Computed values

TaWMo2 [Immm] | DFT-r2SCAN | lattice parameter a 3.188 Å | lattice parameter b 4.524 Å | c-axis lattice parameter 8.992 Å | mass density 14.26 g/cm3 | average nearest-neighbour interatomic distance 2.741 Å | shortest interatomic distance 2.733 Å
scheelite lutetium vanadate, Se atom occupying an O lattice site (Se_{O}), x_Se = 6.25% | DFT-HSE06 | lattice parameter a 5.080 Å | c-axis lattice parameter 11.31 Å | mean separation between the doped site and its nearest neighbour (NN) 2.252 Å | change in average atomic volume 6.848 %
potassium carbodiimide [C2/m, no. 12] | DFT-r2SCAN | lattice parameter a 5.781 Å | lattice parameter b 5.687 Å | c-axis lattice parameter 5.743 Å [measured: a = 5.762, b = 5.669, c = 5.756 Å (X-ray diffraction, on the paper's own axes)]
zinc blende Si0.5Ge0.5, Se atom occupying a Si lattice site (Se_{Si}), sublattice concentration 1/27 | DFT-r2SCAN | lattice parameter a 5.558 Å | doped-site bond distance d_avg, averaged over the 4 nearest neighbours 2.588 Å | change in average atomic volume 0.675 %
Be3CdZn2Te6 [P3m1, no. 156], Cl atom occupying a Te lattice site (Cl_{Te}) (site 2 of 6), sublattice concentration 1/24 | DFT-r2SCAN | lattice parameter a 4.181 Å | c-axis lattice parameter 21.02 Å | doped-site bond distance d_avg, averaged over the 4 nearest neighbours 2.597 Å | change in average atomic volume -0.367 %
Cs2AgCuBr6 [I4/mmm, no. 139], Ba atom occupying a Cs lattice site (Ba_{Cs}), x_Ba = 12.5% | DFT-r2SCAN | lattice parameter a 7.505 Å | c-axis lattice parameter 11.22 Å | doped-site bond distance d_avg, averaged over the 12 nearest neighbours 3.680 Å | change in average atomic volume -1.640 %
CaTi3Bi4 [Fmmm] | DFT-r2SCAN | lattice parameter a 5.938 Å | lattice parameter b 10.38 Å | c-axis lattice parameter 25.31 Å
Mg5Ag5Zn2 [C2/m, no. 12], Ga atom occupying a Zn lattice site (Ga_{Zn}), sublattice concentration 1/6 | DFT-r2SCAN | lattice parameter a 7.959 Å | lattice parameter b 4.582 Å | c-axis lattice parameter 12.22 Å | doped-site bond distance d_avg, averaged over the 11 nearest neighbours 2.890 Å | change in average atomic volume 0.218 %